| Crystal | Space group | System | Method | Result | expt. |
|---|---|---|---|---|---|
| As2 Ca1 Sr1 Zn1 | Cmc2₁, no. 36 | (100) plane strained biaxially by +1.6% | DD-r2SCANH | computed min. direct gap 1.538 eV | - |
| Hg1 Rb2 Se2 | I4/mmm, no. 139 | constrained to the K₂HgSe₂ lattice | HSE06 | computed min. direct gap 2.610 eV | - |
| galena (PbS) | Fm-3m | +3% uniaxial strain along [110], other dimensions held | TM | computed min. direct gap 0.448 eV | unstrained PbS (rocksalt, Fm-3m): smallest direct gap = 0.41 eV (300 K) |
| AgAlSe2 | P3m1 | +1.5% uniaxial strain along [1-100] | evGW0@r2SCAN | computed min. direct gap 2.194 eV | unstrained AgAlSe2 (I-42d): band gap = 2.7 eV (powder, diffuse reflectance) |
| molybdenum trioxide (MoO₃) | P6₃, no. 173 | (101̄0) plane strained biaxially by +2.4% | r²SCAN | computed min. direct gap 2.904 eV | MoO3 (orthorhombic alpha-MoO3, Pnma): smallest direct gap = 3.2 eV (nanostructure, diffuse reflectance spectroscopy) |
| Hf2TiGeC4 | P3m1 | - | WC | computed min. direct gap 0.995 eV | - |
| Mg2NF | I41/amd | - | MS0 | computed min. direct gap 3.040 eV | - |
| Ag2 Cd1 Ge1 Se3 Te1 | Cm, no. 8 | +1.6% biaxial (010) strain at constant perpendicular cell length | HSEsol | computed min. direct gap 0.577 eV; E(ε) − E(0) 5.057 meV/atom; mean biaxial stress (tension positive) 1.821 GPa | - |
| Cd4 S3 Se1 Te2 Zn2 | C2, no. 5 | (001) plane strained biaxially by -1.5% | LDA | computed min. direct gap 0.417 eV | - |
| Al1 O3 Sn1 | P3̄1m, no. 162 | constrained to the AlGeO₃ lattice | r²SCAN | computed min. direct gap 3.340 eV | - |
| In4AlAs5 | I-4m2 | on the lattice of In4AlP5 | HSE06 | computed min. direct gap 1.400 eV | - |
| Pb3SnS4 | R-3m | at 2 GPa | GW (G0W0 from r2SCAN) | computed min. direct gap 0.399 eV | - |
| S2 Se1 Te1 Zn4 | I4̄2m, no. 121 | - | mBJ | computed min. direct gap 2.627 eV | - |
| Be1 Hg1 Mg2 Se4 | R3m, no. 160 | constrained to the BeHgMg₂S₄ lattice | sX-LDA | computed min. direct gap 1.875 eV | - |
| C1 Cl1 N1 | Pmmn, no. 59 | under an applied pressure of 1.5 GPa | r2SCAN+D3(BJ) | computed min. direct gap 6.251 eV | - |
| Cd1 Pb2 S2 Se1 | P3̄m1, no. 164 | under an applied pressure of 2 GPa | TASK | computed min. direct gap 1.763 eV | - |
| AsTeCl | P63mc | - | HSE06+D3(BJ) | computed min. direct gap 1.616 eV | - |
| tetragonal potassium niobate | - | under uniaxial strain of -4.5% in the [001] direction | LDA | computed min. direct gap 2.131 eV | - |
| aluminum arsenate (AlAsO₄) | F4̄3m, no. 216 | - | HSE06 | computed min. direct gap 6.184 eV | - |
| SrMg2P2 | P-3m1 | - | MGGAC | computed min. direct gap 2.988 eV | - |
| Ge1 O4 Si1 | Cmmm, no. 65 | - | WC | computed min. direct gap 3.154 eV | - |
| Sc2InAlN4 | P4mm | - | HLE17 | computed min. direct gap 0.840 eV | - |
| CaAu2GeS4 | I222 | - | r²SCAN | computed min. direct gap 1.833 eV | - |
| RbGaGeBr6 | P312 | on the lattice of RbScGeBr6 | MS0 | computed min. direct gap 2.593 eV | - |
| Br2 H1 Y1 | P6₃/mmc, no. 194 | (0001) plane strained biaxially by -1.2% | HSE06+D3 | computed min. direct gap 4.838 eV; E(ε) − E(0) 2.617 meV/atom; mean biaxial stress (tension positive) -1.489 GPa | - |
| ZrPtS3Te | P3m1 | - | r2SCAN+D3(BJ) | computed min. direct gap 0.759 eV | - |
| Cs1 Ge1 I6 Sb1 | P312, no. 149 | - | HSE06 | computed min. direct gap 3.093 eV | - |
| Ag1 Al1 Sn1 Te4 | I4̄, no. 82 | - | HSE06 | computed min. direct gap 1.600 eV | - |
| Br4 Cl1 I1 La2 | Amm2, no. 38 | applied [010]–[100] shear of +2.4% | LDA | computed min. direct gap 2.286 eV | - |
| Bi1 Cs1 S2 | R3m, no. 160 | - | HSE06 | computed min. direct gap 2.224 eV | Bi1 Cs1 S2 (β, CsSbS2 type, P21/c): band gap = 1.43 eV |
| tungsten trioxide (WO₃) | P4/nmm, no. 129 | applied [001]–[110] shear of +4.5% | GW (G0W0 from PBE) | computed min. direct gap 1.575 eV | unstrained WO3 (P21/c): smallest direct gap = 3.5 eV (direct optical gap, photoelectrochemical) |
| Ba2 O6 Sn1 Ti1 | Fm3̄m, no. 225 | under an applied pressure of 1.5 GPa | BLYP | computed min. direct gap 2.245 eV | - |